First-principles data

[optB86b-vdW] Ca₄Al₆WO₁₆ (I4̄3m): lattice constant a = 9.386 Å; vs experimental value: a = 9.29 Å (diffraction)
[AM05] kagome metal CsTi₃Bi₅: lattice constant a = 5.731 Å, lattice constant c = 9.825 Å
[RPBE] GdPdBi (F-43m): lattice constant a = 6.848 Å; vs experimental value: a = 6.691 Å (300 K, powder X-ray diffraction)
[HSE06+D3] La3Si2 (P4/mbm): lattice constant a = 7.794 Å, lattice constant c = 4.356 Å; vs experimental value: a = 7.87, c = 4.5 Å